| Compound | Symmetry | System | Functional | Calculated band gap [eV] | experiment |
|---|---|---|---|---|---|
| rock-salt zirconium nitride | - | biaxially strained by +3% in the (001) plane | GGA-PBE | 0.00 | unstrained ZrN (NaCl type, Fm-3m): band gap = 0 eV (a metal, no gap) |
| monoclinic ordered Sn0.25Ge0.75Se0.5S0.5 | Pm | biaxially strained by -1.5% in the (001) plane | PW91 | 0.43 | - |
| demicheleite-(Cl) (bismuth sulfochloride) | Pnma | - | HSE06 | 2.58 | band gap = 1.89 eV (experimental value quoted from Springer Materials) |
| α-quartz germanium dioxide | P3221 | external pressure of 4.5 GPa | HSE06@PBE | 5.37 | GeO2 (hexagonal, quartz type, P3121) at ambient pressure: band gap = 6.6 eV |
| hexagonal ordered W0.5Mo0.5Se2 | P-6m2 | biaxially strained by -1.2% in the (0001) plane | HSE06 | 1.26 | W0.5Mo0.5Se2 (monolayer, P63/mmc): optical gap = 1.57 eV (monolayer, 300 K, photoluminescence) |
| VSnS4 | P-3m1 | +2% uniaxial strain along [1-100] | r²SCAN+rVV10 | 0.00 | - |
| monoclinic ordered LiTa0.5Nb0.5O3 | C2 | [010] axis strained by +1.5%, remaining dimensions unchanged | WC | 3.62 | - |
| alpha-Sr3P2O8 | R-3m | +1% uniaxial strain along [11-20] | PBE0@PBE | 8.19 | - |